DFT results

r2SCAN run on Li2RhAl (space group No. 216), on the lattice of Li2RhGa finished: density of states within about 0.2 eV of the Fermi level = 0.311 states/eV per atom, mean Fermi velocity = 8.321 10⁵ m/s
PBE run on C15 CaPt2 (space group Fd-3m) finished: density of states within about 0.2 eV of the Fermi level = 0.702 states/eV per atom
GFN1-xTB (tight binding) run on ordered Si0.5Sn0.5 (space group No. 51), -1% uniaxial strain along [010] finished: lowest optical phonon at the zone centre (negative if imaginary) = 18.38 cm⁻¹
PBE0@PBE run on alpha-CdSO4, +1.5% biaxial strain in the (001) plane finished: theoretical band gap = 5.56 eV
r2SCAN run on Zn2SnGeO6 (space group No. 12), -2% uniaxial strain along [001] finished: longest distance from Ge to its first shell of neighbours = 1.962 Å, mean transverse strain = 0.284 %
PBE run on ordered VS0.5Se1.5, freestanding sheet (remark: doubtful) finished: work function = 5.37 eV
rev-vdW-DF2 run on orthorhombic GeS (space group Pnma) finished: lattice constant a = 10.56 Å, lattice constant b = 3.685 Å, lattice constant c = 4.278 Å, density = 4.175 g/cm³, mean distance to the nearest neighbour = 2.461 Å, shortest distance from Ge to another atom = 2.461 Å; vs experiment: a = 10.481, b = 3.646, c = 4.299 Å (diffraction, on the paper's own axes), density = 4.2 g/cm³ (orthorhombic, B16 type)
PET-OMat-S (machine-learned potential) run on CaC2-III (space group C2/m) finished: volume = 16.4 Å³/atom; vs experiment: CaC2 (P-1): volume = 16.32 Å³/atom (diffraction)